First-principles data

| formula | space group | case | method | remark | volume [Å³ per atom] | lab value |
|---|---|---|---|---|---|---|
| orthorhombic Fe4O5 | Cmcm | - | MACE-MPA-0 (machine-learned potential) | not the ground state | 11 | volume = 9.94 Å³/atom (diffraction) |
| tetragonal AuSbS2 | P4mm | +1.2% uniaxial strain parallel to [110] | PBE+D3(BJ) | - | 22 | - |